{"formula": "AgRhPbS4", "sg": "Imma", "xc": "evGW0@r²SCAN", "computed minimum direct energy gap [eV]": 0.615}
{"formula": "RbAgCaH4", "sg": "I4mm", "xc": "PET-MAD-S 1.6 (machine-learned potential)", "average volume per atom [Å³/atom]": 18.1}
{"formula": "MgCdZn2S4", "sg": "I-42m", "case": "+1.5% axial strain in the [110] direction", "xc": "rMS-RPBEl", "strain energy per atom [meV atom⁻¹]": 1.301, "uniaxial stress (tension positive) [GPa]": 1.246}
{"formula": "LuScV2O8", "sg": "I-4", "xc": "PET-OMat-S (machine-learned potential)", "Hill-averaged shear modulus GH [GPa]": 48.59, "E_VRH [GPa]": 131.7, "elastic stiffness coefficient c11 [GPa]": 264.3, "elastic stiffness coefficient c12 [GPa]": 129.1, "elastic stiffness coefficient c13 [GPa]": 98.43, "elastic stiffness coefficient c33 [GPa]": 203.8}
{"formula": "rhombohedral KNbO3", "sg": "R3m", "case": "+1.6% (11-20) biaxial strain", "xc": "r2SCAN meta-GGA", "strain energy per atom [meV atom⁻¹]": 4.480, "average in-plane normal stress (+ tensile, − compressive) [GPa]": 3.629}
{"formula": "Hf3W3Ge2Si", "sg": "P-62m", "xc": "DFT (PBEsol)", "average volume per atom [Å³/atom]": 16.5}
{"formula": "ZrPSe", "sg": "Immm", "xc": "DFT (PBEsol)", "DOS within ~0.2 eV of EF [states/eV per atom]": 0.139, "Hill-averaged shear modulus GH [GPa]": 76.92, "E_VRH [GPa]": 189.5, "Poisson's ratio (Voigt–Reuss–Hill average)": 0.232, "aggregate compressional wave velocity VP [km/s]": 6.075, "polycrystalline shear wave velocity [km/s]": 3.589}
{"formula": "GeSe2", "sg": "P3121", "xc": "DFT (PBEsol)", "E_f [eV/atom]": -0.15, "lab value": "GeSe2 (phase not stated): formation enthalpy -93.2 kJ/mol (single crystal, 298.15 K, mean of two discrepant calorimetric methods, uncertainty 12 kJ/mol, fluorine combustion)"}
{"formula": "CsPbBiF6", "sg": "P312", "xc": "r²SCAN+D3(BJ)", "remark": "doubtful: it includes the strain energy of another functional's geometry", "E_f [eV/atom]": -2.58}
{"formula": "CsRbThGeS4", "sg": "P2/m", "xc": "HSE06 hybrid DFT", "computed band gap [eV]": 2.37}
{"formula": "MgPdCuSi", "sg": "F-43m", "xc": "HSE06 hybrid DFT", "computed band gap [eV]": 0.00}
{"formula": "In4Al2AsPSb4", "sg": "C2", "case": "at 3 GPa", "xc": "SevenNet-l3i5 (machine-learned potential)", "lowest ω_opt(Γ) (< 0 if imaginary) [cm-1]": 32.11}
{"formula": "SnPdTe3S", "sg": "Cm", "xc": "r²SCAN+D3(BJ)", "remark": "doubtful", "lowest ω_opt(Γ) (< 0 if imaginary) [cm-1]": 35.19}
{"formula": "chalcopyrite CuInS2", "sg": "I-42d", "xc": "CAM-B3LYP", "computed band gap [eV]": 3.84, "lab value": "band gap 1.5 eV (optical absorption and thermoreflectance)"}
{"formula": "CaMg3La2", "sg": "P4/mmm", "case": "constrained to the SrMg3La2 lattice", "xc": "r2SCAN meta-GGA", "(ρλ)_c [10⁻¹⁶ Ω m²]": 26.90}
{"formula": "In3AlNSb3", "sg": "Amm2", "xc": "HSE12s", "DOS within ~0.2 eV of EF [states/eV per atom]": 0.161}
{"formula": "SiC", "sg": "Imm2", "case": "+1.5% (001) biaxial strain", "xc": "GFN1-xTB (tight binding)", "average volume per atom [Å³/atom]": 12.4, "lab value": "unstrained SiC (R3m): volume 10.35 Å³/atom (diffraction)"}
{"formula": "YZnGa", "sg": "P63mc", "case": "at 8 GPa", "xc": "PET-OMAD-S (machine-learned potential)", "lowest ω_opt(Γ) (< 0 if imaginary) [cm-1]": 119.3}
{"formula": "HgCd2Se3", "sg": "Cc", "xc": "r2SCAN meta-GGA", "highest Γ-point phonon frequency of the simulation cell [cm-1]": 187.4}
{"formula": "Au4Sn", "sg": "I4/m", "xc": "MACE-MPA-0 (machine-learned potential)", "highest Γ-point phonon frequency of the simulation cell [cm-1]": 100.0}
{"formula": "Hf2Ni", "sg": "I4/mcm", "xc": "DFT-LDA", "DOS within ~0.2 eV of EF [states/eV per atom]": 0.959}
{"formula": "Cs2KLuCl6", "sg": "Fm-3m", "xc": "PET-OMat-S (machine-learned potential)", "E_f [eV/atom]": -2.34}
{"formula": "Cd2HgZnSe3S", "sg": "Pmm2", "case": "-1.2% biaxial strain in the (001) plane", "xc": "Stillinger-Weber (force field)", "average volume per atom [Å³/atom]": 25.4}
{"formula": "Ga4AlAs2Bi3", "sg": "Imm2", "case": "constrained to the Ga4AlAs2Sb3 lattice", "xc": "HSE06 hybrid DFT", "computed band gap [eV]": 0.00}
{"formula": "NbSi2", "sg": "P21/m", "xc": "r2SCAN meta-GGA", "DOS within ~0.4 eV of EF [states/eV per atom]": 0.364}
{"formula": "KTlS3", "sg": "Cmc21", "xc": "DFT (PBEsol)", "remark": "without LO-TO splitting", "highest Γ-point phonon frequency [cm-1]": 442}
{"formula": "InGa2Al3As6", "sg": "P3m1", "xc": "r2SCAN meta-GGA", "computed minimum direct energy gap [eV]": 0.819}
{"formula": "SrPd2Zn", "sg": "R-3m", "xc": "WC", "DOS within ~0.2 eV of EF [states/eV per atom]": 0.344, "mean Fermi velocity ⟨vF⟩ [10⁵ m/s]": 6.933}
{"formula": "PdCu", "sg": "R-3m", "xc": "r2SCAN meta-GGA", "DOS within ~0.2 eV of EF [states/eV per atom]": 0.441, "mean Fermi velocity ⟨vF⟩ [10⁵ m/s]": 6.528, "direction-averaged ωp [eV]": 6.717, "ħω_p,ab [eV]": 7.004, "intraband plasma energy for polarisation parallel to the c axis [eV]": 6.101, "directionally averaged resistivity–mean free path product [10⁻¹⁶ Ω m²]": 8.383}
{"formula": "epsilon-FeSi-type NiSi", "xc": "PBEsol+DMFT", "maximum long-time d-shell magnetic moment in the paramagnetic phase [Bohr magnetons]": 0.000, "instantaneous d-shell moment (maximum over sites) [Bohr magnetons]": 0.963, "mass enhancement factor": 1.117}
{"formula": "Ga2AlN3", "sg": "I-4m2", "case": "at 10 GPa", "xc": "r2SCAN meta-GGA", "lowest ω_opt(Γ) (< 0 if imaginary) [cm-1]": 176.3, "κl,avg (300 K) [W m⁻¹ K⁻¹]": 161.6, "κL (⊥ c, 300 K) [W m⁻¹ K⁻¹]": 184.0, "orientation-averaged phonon thermal conductivity at room temperature for isotopically pure material [W m⁻¹ K⁻¹]": 181.9}
{"formula": "AgZnPO4", "sg": "I-4", "xc": "TPSS", "remark": "doubtful: it includes the strain energy of another functional's geometry", "E_f [eV/atom]": -1.60}